{"formula": "ordered Si0.5Sn0.5", "sg": "P63mc, no. 186", "xc": "PET-OMat-S (machine-learned potential)", "mean atomic volume [A^3/atom]": 28.0}
{"formula": "A15 Fe", "sg": "Pm-3n, no. 223", "xc": "HSE06 hybrid DFT", "mean atomic volume [A^3/atom]": 12.7, "experimental value": "Fe (Im-3m): volume 11.77 Å³/atom (300 K, diffraction)"}